First-principles data

Calculations on face-centered cubic metallic silver with GFN1-xTB (tight binding) yield a polycrystalline longitudinal sound velocity of 3.861 km/s, a transverse sound velocity vt of the polycrystalline aggregate of 1.510 km/s and an elastic Debye temperature θD of 191.2 K. In experiments on it, the longitudinal speed of sound is 3.6 km/s (approximate), the transverse speed of sound is 1.61 km/s (polycrystal, 295 K) and the Debye temperature is 225 K (bulk). Calculations on LiBaTiH6 (lithium barium titanium hydride) (F-43m) with PET-OMat-S (machine-learned potential) yield a polycrystalline longitudinal sound velocity of 4.473 km/s, a transverse sound velocity vt of the polycrystalline aggregate of 2.495 km/s and an elastic Debye temperature θD of 343.4 K.